MgGeN2 (R3m); SCAN; theoretical band gap: 0.50 eV; vs measured: MgGeN2 (Pna21): band gap 4.28 eV (film, optical transmittance)
Sc5InN6 (C2/m, no. 12), -0.5% equibiaxial strain in (100); WC; atomic volume: 11.4 A^3/atom
YTaBr2Cl6 (P1, no. 1), under uniaxial strain of -0.5% in the [001] direction; PBE+D3(BJ) (remark: doubtful); directionally averaged hole effective mass (harmonic mean): 2.395 mₑ
TiSiO4 (titanium orthosilicate) (P2_1, no. 4); MACE-MPA-0 (machine-learned potential); B0: 13 GPa
HfZrN2 (P-6m2, no. 187), under uniaxial strain of +1.6% in the [1-100] direction; PBE; density of states N(E) averaged over approximately EF ± 0.2 eV: 0.255 states/eV per atom
NiVOF5 (P32); r²SCAN; magnetic moment per atom: 0.08 μB per atom
HfTiSe4 (P21/m), P21/m order with 25% unlike pairs; PBEsol (remark: doubtful: it includes the strain energy of another functional's geometry); total energy with respect to the P21/m configuration with 50% unlike-atom pairs: -5.354 meV atom⁻¹
Ge2BiSb3Te8 (Cm, no. 8), under an applied pressure of 4 GPa; r²SCAN; unit-cell edge length a: 26.13 Å; b lattice parameter: 4.183 Å; lattice parameter c: 7.306 Å; theoretical density: 7.270 g cm⁻³; average distance from each atom to its closest neighbor: 2.941 Å; d_min(Sb–first shell): 2.964 Å
ZrTaSi2 (Amm2, no. 38); PET-OMAD-S (machine-learned potential); atomic volume: 16.5 A^3/atom
CdZnO2 (Cm), -4.5% biaxial strain in the (001) plane, other dimensions held; r²SCAN; average distance from each atom to its closest neighbor: 1.972 Å; d_min(O–first shell): 1.908 Å; distance from oxygen to the furthest atom in its first coordination sphere: 2.181 Å
CsAlH4 (Pnma); PET-MAD-S 1.6 (machine-learned potential); Voigt–Reuss–Hill shear modulus: 4.48 GPa; VRH-averaged elastic modulus E: 11.53 GPa; energy relative to the I-4m2 phase: -36.49 meV atom⁻¹; Poisson's ratio from the Hill-averaged bulk and shear moduli: 0.287; polycrystalline longitudinal sound velocity: 2.542 km/s; transverse wave speed cT in a polycrystalline solid: 1.389 km/s
CeCu3GaAl (P2/m, no. 10), +2.4% equibiaxial strain in (010); PBEsol (remark: doubtful); density of states N(E) averaged over approximately EF ± 0.2 eV: 1.011 states/eV per atom
Sc3In2N5 (R-3m, no. 166); PBEsol; unit-cell edge length a: 3.222 Å; lattice parameter c: 39.18 Å; theoretical density: 6.147 g cm⁻³; average distance from each atom to its closest neighbor: 2.262 Å
ZrTaTi2Si4 (Pmmm, no. 47); PET-OMAD-S (machine-learned potential); formation energy: -0.52 eV per atom
BaCaHf2O6 (Amm2, no. 38); vdW-DF-cx; theoretical direct band gap: 3.984 eV
Sr2AsH (P4/mmm, no. 123); PBE; lowest zone-centre optic mode frequency (negative when imaginary): -26.47 cm-1
LaSbIn2O6 (R32); MACE-MPA-0 (machine-learned potential); formation energy: -1.98 eV per atom
Y3AlN4 (P3m1, no. 156); PBEsol; elastic stiffness constant C33: 110.8 GPa; elastic stiffness constant C44: 64.66 GPa; Poisson's ratio from the Hill-averaged bulk and shear moduli: 0.378; polycrystalline longitudinal sound velocity: 5.954 km/s; transverse wave speed cT in a polycrystalline solid: 2.641 km/s; elastic Debye temperature θD: 353.2 K
Ba2InTaO6 (barium indium tantalate) (P4/mmm, no. 123); PET-OMAD-S (machine-learned potential); atomic volume: 14.3 A^3/atom
AgSbTi2O6 (R3); PBE; atomic volume: 13.7 A^3/atom
Ru2CoNiAl4 (Cmmm, no. 65); r²SCAN; theoretical band gap: 0.00 eV
marcasite-type ruthenium diantimonide; PBEsol; atomic volume: 21.0 A^3/atom; vs measured: volume 21.05 Å³/atom (diffraction)
cubic STO (Pm-3m, no. 221), +0.75% equibiaxial strain in (111); PBEsol; theoretical band gap: 1.75 eV; vs measured: unstrained SrTiO3 (perovskite, Pm-3m): band gap 3.3 eV
RhCoAs (Pnma, no. 62); MACE-MPA-0 (machine-learned potential); atomic volume: 13.2 A^3/atom; vs measured: volume 12.99 Å³/atom (diffraction)